| Formula | Symmetry | Case | Functional | Remark | Result | experimental value |
|---|---|---|---|---|---|---|
| tetragonal ordered In0.5Al0.5Sb | No. 115 | under 3 GPa pressure | LAK | - | mean atomic volume 32.0 Å3/atom | - |
| CoNi3 | R-3m | - | r2SCAN meta-GGA | - | E_form -0.01 eV atom⁻¹ | - |
| hexagonal CeNiAs | No. 194 | - | HSE06 hybrid DFT | - | E_form -1.49 eV atom⁻¹ | - |
| monoclinic BiSbV2O8 | No. 3 | +1.5% (100) biaxial strain | HISS+SOC | - | calculated band gap 3.88 eV | - |
| orthorhombic In2SbAsS6 | No. 31 | - | PET-OMAD-S (machine-learned potential) | - | mean atomic volume 23.2 Å3/atom | - |
| rhombohedral CaCAs2 | No. 166 | - | DFT (PBEsol) | - | E_form 0.31 eV atom⁻¹ | - |
| orthorhombic HfTi2FeOs2Al6 | No. 44 | - | MACE-MPA-0 (machine-learned potential) | - | isotropic shear modulus μ (Hill approximation) 40.99 GPa; aggregate Young's modulus Y (VRH) 114.1 GPa; highest Γ-point phonon frequency of the simulation cell 387.3 cm⁻¹; alloy formation enthalpy from the Imm2 parent compounds HfTi2Os3Al6 and HfTi2Fe3Al6 -18.43 meV atom⁻¹; ν (Hill average) 0.392; longitudinal acoustic velocity (polycrystalline average) 5.325 km s⁻¹ | - |
| zinc aluminate spinel | - | -1.5% uniaxial strain parallel to [111] | r2SCAN meta-GGA | without LO-TO splitting | maximum zone-center phonon frequency (no LO-TO splitting) 789 cm⁻¹ | unstrained ZnAl2O4 (Fd-3m): highest zone-centre phonon 758 cm⁻¹ (single crystal, Raman) |